{"compound": "D022 niobium trialuminide", "system": "-2.4% biaxial strain in the (110) plane, other dimensions held", "method": "GGA-PBEsol", "remark": "without LO-TO splitting", "highest optical phonon frequency at Γ [1/cm]": 403}
{"compound": "Fe9Ge", "space_group": "C2/m", "system": "at 5 GPa", "method": "PET-OMat-S (machine-learned potential)", "remark": "without LO-TO splitting", "highest optical phonon frequency at Γ [1/cm]": 317}
{"compound": "half-Heusler TaFeSb", "system": "+2.4% biaxial strain in the (111) plane", "method": "r²SCAN", "remark": "without LO-TO splitting", "highest optical phonon frequency at Γ [1/cm]": 277}
{"compound": "MgRh2PdB", "space_group": "#123", "method": "GGA-PBEsol", "remark": "without LO-TO splitting", "highest optical phonon frequency at Γ [1/cm]": 564}
{"compound": "CaY2TiO6", "space_group": "R3", "system": "on the lattice of CaIn2TiO6", "method": "GGA-PBEsol", "remark": "without LO-TO splitting", "highest optical phonon frequency at Γ [1/cm]": 680}
{"compound": "D022 vanadium trialuminide", "space_group": "#139", "method": "HSE06", "remark": "without LO-TO splitting", "highest optical phonon frequency at Γ [1/cm]": 400}
{"compound": "CsCaLaBr6", "space_group": "#149", "method": "r²SCAN", "remark": "without LO-TO splitting", "highest optical phonon frequency at Γ [1/cm]": 206}
{"compound": "dicobalt nitride", "space_group": "#58", "system": "+2.4% biaxial strain in the (001) plane, other dimensions held", "method": "HSE06", "remark": "without LO-TO splitting", "highest optical phonon frequency at Γ [1/cm]": 604}
{"compound": "Cu2Al3", "space_group": "#164", "system": "-1% uniaxial strain along [11-20]", "method": "r²SCAN", "remark": "without LO-TO splitting", "highest optical phonon frequency at Γ [1/cm]": 360}
{"compound": "HgCdSTe", "space_group": "P3m1", "method": "r²SCAN", "remark": "without LO-TO splitting", "highest optical phonon frequency at Γ [1/cm]": 236}
{"compound": "Al4NAs2Bi", "space_group": "#82", "method": "GGA-PBEsol", "remark": "without LO-TO splitting", "highest optical phonon frequency at Γ [1/cm]": 544}
{"compound": "Hf2W3", "space_group": "#166", "system": "on the lattice of Ti2W3", "method": "r²SCAN", "remark": "without LO-TO splitting", "highest optical phonon frequency at Γ [1/cm]": 210}
{"compound": "In2Ga2Al3P7", "space_group": "#160", "method": "PET-OMat-S (machine-learned potential)", "remark": "without LO-TO splitting", "highest optical phonon frequency at Γ [1/cm]": 446}
{"compound": "barium oxide", "space_group": "#194", "method": "LDA", "remark": "without LO-TO splitting", "highest optical phonon frequency at Γ [1/cm]": 278, "observed": "BaO (Fm-3m): highest zone-centre phonon = 146 cm⁻¹ (infrared TO mode)"}
{"compound": "CoSi2Al6", "space_group": "#189", "method": "SevenNet-0 (machine-learned potential)", "remark": "without LO-TO splitting", "highest optical phonon frequency at Γ [1/cm]": 304}
{"compound": "BaSrAuSb", "space_group": "F-43m", "method": "MACE-MPA-0 (machine-learned potential)", "remark": "without LO-TO splitting", "highest optical phonon frequency at Γ [1/cm]": 99}
{"compound": "PbSi5C6", "space_group": "#21", "method": "GFN1-xTB (tight binding)", "remark": "without LO-TO splitting", "highest optical phonon frequency at Γ [1/cm]": 741}
{"compound": "MoCo", "space_group": "#51", "method": "GGA-PBEsol", "remark": "without LO-TO splitting", "highest optical phonon frequency at Γ [1/cm]": 264}
{"compound": "HgIn4Sb4Se", "space_group": "#160", "system": "on the lattice of HgIn4As4Se", "method": "r²SCAN", "remark": "without LO-TO splitting", "highest optical phonon frequency at Γ [1/cm]": 252}
{"compound": "ScZrRh2", "space_group": "#225", "method": "PET-OMAD-S (machine-learned potential)", "remark": "without LO-TO splitting", "highest optical phonon frequency at Γ [1/cm]": 241}
{"compound": "RbYIn2I6", "space_group": "R3", "method": "PET-MAD-S 1.6 (machine-learned potential)", "remark": "without LO-TO splitting", "highest optical phonon frequency at Γ [1/cm]": 148}
{"compound": "LaPtIn3", "space_group": "#107", "system": "-1% biaxial strain in the (001) plane", "method": "HSE06", "remark": "without LO-TO splitting", "highest optical phonon frequency at Γ [1/cm]": 192}
{"compound": "potassium hydrosulfide", "space_group": "#11", "system": "+2.4% biaxial strain in the (001) plane", "method": "r2SCAN+D3(BJ)", "remark": "without LO-TO splitting", "highest optical phonon frequency at Γ [1/cm]": 2653}
{"compound": "diiron silicide", "space_group": "#164", "system": "+1% biaxial strain in the (0001) plane", "method": "GGA-PBEsol", "remark": "without LO-TO splitting", "highest optical phonon frequency at Γ [1/cm]": 359}